KCuS in Cmcm, #63 | LDA | calculated electronic band gap 1.61 eV
Pb3Sn2SeTe4 in I4mm, #107 | HSE06 | calculated electronic band gap 0.50 eV
ScInNb2O8 in P2, #3 | PBEsol | calculated electronic band gap 3.26 eV
Ge2MgSe2Te in Immm, #71 | PBEsol (remark: doubtful: the gap is so narrow that the bands may be crossed or inverted) | calculated electronic band gap 0.03 eV
NbAl3 in P4/mmm | HSE06 | calculated electronic band gap 0.00 eV; vs experiment: NbAl3 (phase not stated): band gap = 0 eV (metallic, no gap)
AuIn2 in Fm-3m, -1.6% uniaxial strain along [111] | PBEsol | calculated electronic band gap 0.00 eV; vs experiment: unstrained AuIn2 (Fm-3m): band gap = 0 eV (a metal, no gap)
Ta5Pt in C2/m, #12, ε_biax = +0.75% in the (100) plane | PBEsol | calculated electronic band gap 0.00 eV
BaCu in P63/mmc, #194 | r2SCAN+SOC | calculated electronic band gap 0.00 eV
Cs2SeCl4Br2 in I4/mmm, +1.5% biaxial strain in the (001) plane | TASK | calculated electronic band gap 2.81 eV
MoSeTe in R3m, #160, ε_biax = +3% in the (0001) plane | HSE06 | calculated electronic band gap 0.80 eV
ZrHf2S2Se4 in P3m1, #156 | LDA (remark: doubtful: the gap is so narrow that the bands may be crossed or inverted) | calculated electronic band gap 0.07 eV
RbTlCuAuI4 in C2, #5, uniaxial ε_[100] = +1%, ε⊥ = 0 | r2SCAN+D3(BJ) | calculated electronic band gap 2.51 eV
SiO2 in I-4, #82 | HSE06 | calculated electronic band gap 7.58 eV; vs experiment: SiO2 (phase not stated): band gap = 9.0 eV (indirect)
LaScO3 in Imma, #74 | HSE06 | calculated electronic band gap 5.61 eV; vs experiment: LaScO3 (Pnma): band gap = 6.0 eV (onset of optical conductivity)
Nb2PtPd in I4/mmm, #139, lattice parameters set to Nb2PtNi values | r2SCAN | calculated electronic band gap 0.00 eV
Mg3Sn3S4Se2 in P3m1 | mBEEF | calculated electronic band gap 0.00 eV
hexagonal close-packed Ti, [0001]–[11-20] shear strain: +5.4% | HSE06 | calculated electronic band gap 0.00 eV; vs experiment: unstrained Ti (P63/mmc): band gap = 0 eV (a metal, no gap)
Pd2Cl5F3 in Cm, #8 | PBEsol (remark: doubtful: the gap is so narrow that the bands may be crossed or inverted) | calculated electronic band gap 0.13 eV
Sn3NO4F3 in R3, at 10 GPa | PBEsol (remark: doubtful: two programs disagree under PBEsol) | calculated electronic band gap 0.66 eV
LaGaF6 in R-3, #148, lattice parameters set to LaRhF6 values | HSE06 | calculated electronic band gap 8.98 eV
TiNiCuAl in F-43m, #216, at 8 GPa | LDA (VWN) | calculated electronic band gap 0.00 eV
CaZrF6 in C2/m, #12, lattice parameters set to CaTiF6 values | DSH | calculated electronic band gap 13.99 eV
Rb4HgP2 in R-3m, #166 | PBEsol | calculated electronic band gap 0.76 eV
Ge4S2SeTe in Cm, #8, at 2 GPa | HLE16 | calculated electronic band gap 0.55 eV
LaPtAsO in P4/nmm, #129 | HSE06 | calculated electronic band gap 0.00 eV
InGaAl2P4 in Amm2, #38, ε_biax = +1% in the (001) plane | HSE06 | calculated electronic band gap 2.19 eV
CuAlTe2 in I-42d, #122, ε_biax = -2.4% in the (001) plane | HSE06 | calculated electronic band gap 2.27 eV; vs experiment: unstrained CuAlTe2 (chalcopyrite, I-42d): band gap = 2.06 eV (300 K)
CsMgAgS2 in Cmme, #67, ε_biax = -3% in the (010) plane | HSE06 | calculated electronic band gap 3.23 eV
RbMgScCl6 in P312, #149 | DD-PBE0 | calculated electronic band gap 7.94 eV
HgZnSSe in Cm | r2SCAN | calculated electronic band gap 0.61 eV
ZnAl2O4 in Imma, #74 | r2SCAN | calculated electronic band gap 3.99 eV
Li2O in Fm-3m, #225 | WC | calculated electronic band gap 4.94 eV; vs experiment: band gap = 8.0 eV (single crystal)